DFT results

| crystal | space group | case | theory | remark | result | measured |
|---|---|---|---|---|---|---|
| wurtz-stannite MgCu2SiS4 | - | - | WC | - | calculated widest DOS gap near the Fermi level EF 1.914 eV; calculated occupied-unoccupied gap 1.914 eV | band gap = 3.2 eV (powder, UV/Vis/NIR diffuse reflectance) |
| TiO2-II | No. 60 | - | HSE | - | calculated band gap Eg 4.13 eV | TiO2 (Pbcn): band gap = 3.18 eV (powder, nanostructure, valence-loss EELS and UV-VIS diffuse reflectance) |
| MgCu5Ga2 | No. 123 | neutral vacancy on the Cu sublattice (14-fold site), 32-atom supercell, referenced to the pure elements | MACE-MPA-0 (machine-learned potential) | - | ΔEf 0.24 eV | - |
| La2Ni4GeP3 | No. 99 | neutral P-on-Ni antisite (next to 2 Ge and 2 P), 30-atom supercell | HSE | - | density of electronic states g(E) within roughly 0.4 eV on either side of the Fermi level 0.281 states/eV per atom | - |
| ScAu8Ga2 | C2/m | (001) surface, 19.4 Å film | GGA-PBEsol | - | ⟨dNN⟩ 2.739 Å; film thickness t from the outermost nuclear positions 18.27 Å; shortest nearest-neighbor distance 2.680 Å | - |
| Ti2Co6B | Fm-3m | (111) surface, 12.5 Å film | GGA-PBEsol | - | density of electronic states g(E) within roughly 0.2 eV on either side of the Fermi level 0.949 states/eV per atom; spin polarization near the Fermi level -29.42 %; largest on-site spin moment 0.710 μB | - |
| Na2CdBr2Cl2 | No. 65 | - | LDA | - | mixing energy relative to Na2CdBr4 and Na2CdCl4 in the Cmmm structure -10.04 meV per atom | - |
| CrAl5 | No. 15 | substitutional Pb on the Al site (next to 9 Al and 3 Cr), 1 in every 30 substituted | HSE | doubtful: it includes the strain energy of another functional's geometry | ΔE_sub -0.21 eV | - |
| PtNi6Zn2 | C2/m | (100) surface, 11.3 Å film | vdW-DF | - | density of electronic states g(E) within roughly 0.2 eV on either side of the Fermi level 1.264 states/eV per atom; spin polarization near the Fermi level -59.58 %; largest on-site spin moment 0.652 μB | - |
| Hf2Nb3MoN6 | No. 38 | - | r²SCAN+SOC | - | density of electronic states g(E) within roughly 0.4 eV on either side of the Fermi level 0.326 states/eV per atom | - |
| Fe2Pd6Ag | - | (001) film, about 8 Å thick (on the ordered crystal's own axes), with Ni for the outermost Fe | HSE12s | - | calculated band gap Eg 0.00 eV | - |
| Ba2InPbP | - | (010) surface slab, thickness t ≈ 10 Å (ordered-cell indices) | optPBE-vdW | - | ionization potential (IP) 3.43 eV | - |
| Cs4BeP2 (11-20) surface | No. 166 | t_film = 9.0 Å | r²SCAN | - | calculated band gap Eg 0.76 eV | - |
| Re2VSe5Te | No. 8 | - | OFR2 | doubtful: it includes the strain energy of another functional's geometry | formation enthalpy -0.41 eV per atom | - |
| CoTeBr | No. 12 | isolated sheet, 1L nanosheet | N12-SX | - | calculated Eg (direct) 2.188 eV | - |
| Sc2VAsO8 | No. 119 | - | GGA-PBEsol | - | C33 338.7 GPa; C44 51.18 GPa; frequency of the highest optical mode at Γ in the computed cell 899.1 cm^-1; Poisson's ratio νH in the Hill approximation 0.331; isotropic aggregate VP 7.636 km/s; polycrystalline transverse sound velocity 3.841 km/s | - |
| TlCrF6 | No. 148 | neutral vacancy on the F sublattice, 32-atom supercell, referenced to the pure elements | GGA-PBEsol | - | ΔEf 3.00 eV | - |
| ScInN2 | Pmmm | neutral N vacancy (next to 2 In and 4 Sc), 24-atom cell, from the pure elements | GGA-PBEsol | - | ΔEf 2.73 eV | - |
| Cs2ScCoBr6 (10-10) surface | No. 164 | t_film = 13.1 Å | GGA-PBEsol | - | ionization potential (IP) 3.30 eV | - |
| ReMoVSe5Te | No. 8 | - | SevenNet-l3i5 (machine-learned potential) | doubtful: it includes the strain energy of another functional's geometry | formation enthalpy -0.43 eV per atom | - |
| Ca4Pd2N | No. 139 | substitutional P on the N site, 1 in every 5 substituted | r²SCAN | - | density of electronic states g(E) within roughly 0.4 eV on either side of the Fermi level 0.430 states/eV per atom | - |
| SnC2O4 | C2/c | P substituting for C, 1 in 12 | HSE | doubtful: it includes the strain energy of another functional's geometry | ΔE_sub 0.26 eV | - |
| InAl2AsSb2 (010) surface | No. 44 | t_film = 6.5 Å | TASK | - | ionization potential (IP) 5.35 eV | - |
| TlHgInCl6 | No. 149 | - | SevenNet-l3i5 (machine-learned potential) | - | formation enthalpy -0.97 eV per atom | - |